FeIr5In4 (space group P4/mmm, no. 123); HSE06 (remark: doubtful: it includes the strain energy of another functional's geometry); ΔEf -0.24 eV atom⁻¹
SrAgTeF (space group P4/nmm); HSE06; ΔEf -2.10 eV atom⁻¹
MgIrGe (space group P4/nmm, no. 129); LDA+SOC (remark: doubtful: it includes the strain energy of another functional's geometry); ΔEf -0.44 eV atom⁻¹
Co2NiAl4 (space group R3m, no. 160); PBEsol; ΔEf -0.27 eV atom⁻¹
TiCu9 (space group C2/m, no. 12); LDA (remark: doubtful: it includes the strain energy of another functional's geometry); ΔEf -0.01 eV atom⁻¹
Mg4PtPdGe2 (space group P-6m2, no. 187); MS-B86bl (remark: doubtful: it includes the strain energy of another functional's geometry); ΔEf -0.55 eV atom⁻¹
Ta2Co3Ni3Al4 (space group I4/mmm, no. 139); r²SCAN; ΔEf -0.44 eV atom⁻¹
Sc2CrF8 (space group C2/m); HSE06; ΔEf -3.76 eV atom⁻¹
Hf8C4N (space group R-3m, no. 166); BEEF-vdW (remark: doubtful: it includes the strain energy of another functional's geometry); ΔEf -0.94 eV atom⁻¹
ordered Mg0.5Cd0.5S0.75Se0.25 (space group Cm, no. 8); PET-OMat-S (machine-learned potential); ΔEf -1.01 eV atom⁻¹
Ta3Nb3Ga2N2 (space group Cm); r²SCAN; ΔEf -0.77 eV atom⁻¹
Pd2Mn2PtNi2 (space group Amm2, no. 38); MACE-MPA-0 (machine-learned potential) (remark: not the ground state); ΔEf -0.15 eV atom⁻¹
FeCoHfSi2 (space group I-4m2, no. 119); BLYP (remark: doubtful: it includes the strain energy of another functional's geometry); ΔEf -0.44 eV atom⁻¹
ZrRuAl (space group P-62m, no. 189); PET-OMat-S (machine-learned potential); ΔEf -0.62 eV atom⁻¹
Cu4Rh2TiAl5 (space group I4/mmm, no. 139); r²SCAN; ΔEf -0.56 eV atom⁻¹
SrCuNiP2 (space group I-4m2, no. 119); rMS-RPBEl (remark: doubtful: it includes the strain energy of another functional's geometry); ΔEf -0.59 eV atom⁻¹
La4PdPtN4 (space group Cmmm, no. 65); LAK (remark: doubtful: it includes the strain energy of another functional's geometry); ΔEf -1.41 eV atom⁻¹
Fr2TlAlF6 (space group Fm-3m); r²SCAN; ΔEf -3.18 eV atom⁻¹
Na2HgF4 (space group C2/m, no. 12); vdW-DF3-opt2 (remark: doubtful: it includes the strain energy of another functional's geometry); ΔEf -2.22 eV atom⁻¹
Sc3BiTe2 (space group I4/mmm); HSE06 (remark: doubtful: it includes the strain energy of another functional's geometry); ΔEf -1.12 eV atom⁻¹
PdCu19 (space group P4/mmm, no. 123); PBEsol; ΔEf -0.02 eV atom⁻¹
ordered Hf0.5Ti2.5NbN4 (space group I4/mmm, no. 139); PET-OMat-S (machine-learned potential); ΔEf -1.56 eV atom⁻¹
BaGeAs2 (space group I-42d); PBEsol; ΔEf -0.56 eV atom⁻¹
Mg2C3 (space group Pnnm); r²SCAN; ΔEf -0.01 eV atom⁻¹; vs measured: formation enthalpy 79.5 kJ/mol (quoted from the NIST-JANAF tables)
LaGa3 (space group C2/m, no. 12); r2SCAN+SOC (remark: doubtful: it includes the strain energy of another functional's geometry); ΔEf -0.68 eV atom⁻¹
Rb2AuCuTe2 (space group C2/m, no. 12); PBEsol; ΔEf -0.56 eV atom⁻¹
Ta5Au (space group Cmmm, no. 65); HSE06; ΔEf -0.02 eV atom⁻¹
Ti3Co2Al3 (space group P-62m, no. 189); vdW-DF-cx (remark: doubtful: it includes the strain energy of another functional's geometry); ΔEf -0.49 eV atom⁻¹
TiZr8 (space group P6/mmm, no. 191); PBEsol; ΔEf 0.02 eV atom⁻¹
CdSiPAs (space group I2_12_12_1, no. 24); vdW-DF-C09; ΔEf -0.12 eV atom⁻¹
Ti3NbFe2 (space group P4/mmm, no. 123); MACE-MPA-0 (machine-learned potential); ΔEf -0.25 eV atom⁻¹
KCuH2 (space group I-42d, no. 122); r²SCAN; ΔEf -0.15 eV atom⁻¹